Formula & Space group & Theory & Result & lab value \\
\hline
Sn2Na3ClF6 & R-3c & SCAN & calculated bandgap energy 3.56 eV & band gap 3.88 eV (UV-vis-NIR diffuse reflectance) \\
downeyite (SeO2) & - & DFT-PBE & enthalpy of formation -0.68 eV/atom & formation enthalpy -230 kJ/mol (298 K) \\